First-principles data

According to LDA, Mo2O3S3 (C2/m) (at 2.5 GPa) has a mean density of states in a window of roughly ±0.2 eV centred on EF of 0.352 states/eV per atom.
At the PBE level, a sheet of YNbN2Br2 (remark: doubtful) shows a valence band maximum below the vacuum level of 6.75 eV.
According to optB88-vdW, PdHg2Zn (Pmm2) ((001) biaxial strain, ε = -1.5%) has a mean density of states in a window of roughly ±0.2 eV centred on EF of 0.370 states/eV per atom and a mean in-plane stress σ∥ (positive = tensile) of -1.234 GPa.
At the PBE level, Ni15Cu4Ga (P4/mmm) shows an enthalpy of formation of -0.02 eV per atom.
At the r2SCAN level, TiTa2NbC4 (C2/m) shows an a-axis length of 10.41 Å, a lattice parameter b of 3.143 Å, a c of 5.440 Å, a density of 10.44 g/cm³, an average distance from each atom to its closest neighbor of 2.202 Å and a β angle of the conventional unit cell of 100.1 degrees.
According to r2SCAN, LiLaZnAs2 (Pmmm) (under 5 GPa pressure) (remark: doubtful) has a mean density of states in a window of roughly ±0.2 eV centred on EF of 0.279 states/eV per atom.
At the TPSS level, CdO (Fm-3m) (at 3 GPa) shows a volume per atom of 13.1 A^3/atom. In the lab, CdO (Fm-3m) at ambient pressure shows a volume of 12.94 Å³/atom (diffraction).
According to PBEsol, GaAlSb2 (R3m) has a calculated minimum direct band gap of 0.275 eV.
According to HSE06, Rb2PtI6 (Fm-3m) (+1.5% biaxial strain in the (001) plane) has a calculated E_gap of 1.18 eV. Measurements on unstrained Rb2PtI6 (Fm-3m) find a band gap of 1.33 eV (powder).
At the r2SCAN level, a sheet of CdZnCl4 (+3.6% equibiaxial in-plane strain) shows an E_vac − E_CBM of 3.94 eV.
At the PBE+U level, Ag2NiMn3O8 (P63mc) shows an a-axis length of 5.944 Å and a c of 10.60 Å.
According to PET-OMat-S (machine-learned potential), Cu2In2S3Se (C2) has a B0 of 61 GPa.